With r²SCAN+D3(BJ), we obtain for C₂SbO₃ (C2/m, no. 12) a harmonic mean of the directional hole effective masses of 0.683 m_e and a highest phonon frequency at q = 0 for the cell used in the calculation of 1820 1/cm.
With PET-MAD-S 1.6 (machine-learned potential), we obtain for hafnium molybdenum nitride (HfMoN₂) (Pnnm, no. 58) a formation energy from the elements of -1.12 eV per atom.
With DFT (LDA), we obtain for intermetallic AgAl₇ (Pmmm, no. 47) a calculated band gap Eg of 0.00 eV.
With DFT-PBEsol, we obtain for ordered GaP₀.₆Sb₀.₄ (I-4m2, no. 119) a harmonic mean of the directional hole effective masses of 0.110 m_e, a modulus of rigidity (Hill average) of 41.13 GPa, an isotropic Young's modulus in the Voigt–Reuss–Hill (VRH) scheme of 102.9 GPa, a C11 of 133.1 GPa and a C12 of 24.86 GPa.
With DFT-PBEsol, we obtain for intermetallic Zr₄LiCu (Cmmm, no. 65) a density of states within about 0.2 eV of the Fermi energy of 0.618 states/eV per atom.
With DFT-PBEsol, we obtain for ordered CdSe₀.₂₅Te₀.₇₅ (Cmmm, no. 65) (using the Ca₄SeTe₃ cell parameters) a calculated band gap Eg of 0.00 eV.
With r²SCAN+D3(BJ), we obtain for CuSe₂O₅ (copper diselenite) (C2/c, no. 15) (remark: not the ground state; doubtful: the cells may be in different spin or electronic states, so their differences needn't come from the stated change) a highest phonon frequency at q = 0 for the cell used in the calculation of 868.0 1/cm.
Measurements on ZrC (Fm-3m) find a volume of 12.98 Å³/atom (298 K, diffraction). Calculations on rock-salt ZrC (Fm-3m) with MS2 yield a mean atomic volume of 13.0 Å³/atom.
With DFT-PBEsol, we obtain for cesium lithium yttrium iodide (Cs₂LiYI₆) (Fm-3m, no. 225) a formation energy from the elements of -1.66 eV per atom.
With DFT-PBEsol, we obtain for intermetallic Cu₃Ag₃Al₂ (P-62m, no. 189) a density of states within about 0.2 eV of the Fermi energy of 0.230 states/eV per atom, a modulus of rigidity (Hill average) of 57.43 GPa, an isotropic Young's modulus in the Voigt–Reuss–Hill (VRH) scheme of 149.9 GPa, a C11 of 206.1 GPa, a C12 of 89.56 GPa and a C13 of 88.31 GPa.
Calculations on intermetallic TiRuNiAl (F-43m, no. 216) (using the HfRuNiAl cell parameters) with DFT-PBEsol yield a mean distance to the closest neighbouring atom of 2.654 Å and a Ti-site bond length averaged over the 8 nearest neighbours of 2.654 Å.
With rVV10, we obtain for Cu₂SbAsS₈ (C2, no. 5) a K0 of 21 GPa.